Simulation summary

Ga4AlBP4Sb2 in Cm, on the lattice of Ga4AlBAs4Sb2 by vdW-DF3-opt1 => calculated band gap 0.3 eV
Au3Cu in Pm-3m, -2% biaxial strain in the (111) plane by EAM (force field) => volume 15 Å³ per atom [measured: unstrained Au3Cu (Pm-3m): volume = 15.76 Å³/atom (diffraction)]
Na₂UF₈ (sodium uranium fluoride) in I4/mmm, +3.6% biaxial strain in (001), no Poisson relaxation by TASK => calculated smallest direct gap 3.772 eV
BaCr2GaO8 in P-3, spins ferromagnetic by PBEsol => density of states within about 0.4 eV of the Fermi level 0.501 states/eV per atom, spin polarisation near the Fermi level 64.24 %, largest spin moment on one atom 0.441 μB
Ba₂Au₆AlTl₅ intermetallic in Pm by r2SCAN => density 11.66 g/cm³, mean distance to the nearest neighbour 2.877 Å, lattice constant a 8.083 Å, lattice constant b 4.693 Å, lattice constant c 9.409 Å, β of the conventional cell 91.67 °
MgV₂F₁₂ (magnesium vanadium fluoride) in I-42d by r2SCAN => net magnetic moment 0.0 μB per atom
AgCd₂AlSe₄ (silver cadmium aluminum selenide) in I-42m by r2SCAN => bulk modulus 55 GPa
CrOF₂ in P4/mmm by MS0 (remark: not the ground state) => volume 13 Å³ per atom
Mg4Zn4S7Se in P3m1 by LDA => hole mass (harmonic mean over directions) 0.642 m_e
C₁₆H₁₄IN₃O₂ in P1 by HSE06+D3(BJ) => calculated band gap 4.0 eV
Zn₂As₂O₇ in P-1 by PBEsol => hole mass (harmonic mean over directions) 2.426 m_e, shear modulus (Hill average) 33.50 GPa, Young's modulus (Hill average) 91.60 GPa, median energy of the optical transitions 8.498 eV, Poisson's ratio (Hill average) 0.367
Al₄CdAs₂P₂S in Pm, +1.5% equibiaxial strain in (001) by r2SCAN => calculated band gap 1.8 eV
SnCdCu₂S₂Se₂ in C2 by r2SCAN => energy relative to the Fmm2 order 2.130 meV/atom
Ga₄Bi₃N (gallium bismuth nitride) in Pm-3m by r2SCAN => volume 23 Å³ per atom
VK₂FCl₄ in P4/mmm by PBEsol+DMFT => largest lasting moment of a d shell in the paramagnet 2.010 μB, largest instantaneous moment of a d shell 2.195 μB
TaW₃Se₈ (tantalum tungsten selenide) in Pmm2, -0.8% equibiaxial strain in (010) by r²SCAN+D3(BJ) => longest distance from W to its first shell of neighbours 2.538 Å, strain normal to the (010) plane 0.303 %
Y₃TaO₇ (yttrium tantalum oxide) in Cmcm by HSE06 => lattice constant a 7.395 Å, lattice constant b 10.47 Å, lattice constant c 7.452 Å, density 6.446 g/cm³, mean distance to the nearest neighbour 2.086 Å, shortest distance from O to its first shell of neighbours 1.968 Å
AuS2Cl in C2221 by r²SCAN+D3(BJ) (remark: doubtful: two programs disagree under rev-vdW-DF2) => mean electron effective mass 0.84 electron masses
Mn₄CoPtNi₄ intermetallic in P4/m, +1% equibiaxial strain in (001) by r2SCAN (remark: not the ground state; doubtful: the run may have ended in a false, metastable or unconverged electronic or spin state) => net magnetic moment 1.9 μB per atom
ZnGa2GeO6 in P-3m1 by BEEF-vdW (remark: without LO-TO splitting) => highest zone-center phonon frequency 755 cm⁻¹
Ti₅Mg₃ intermetallic in Cmmm by r2SCAN => bulk modulus 81 GPa
PdNi₂B (palladium nickel boride) in Cmcm by MACE-MPA-0 (machine-learned potential) (remark: without LO-TO splitting) => highest zone-center phonon frequency 516 cm⁻¹
NiAu3InBi in P3m1 by PBEsol+DMFT => largest lasting moment of a d shell in the paramagnet 0.085 μB, largest instantaneous moment of a d shell 0.949 μB, mass enhancement of the quasiparticles 1.199
CN₆O in Pnma, +2.25% biaxial strain in (001), no Poisson relaxation by rev-vdW-DF2 (remark: doubtful) => hole mass (harmonic mean over directions) 3.488 m_e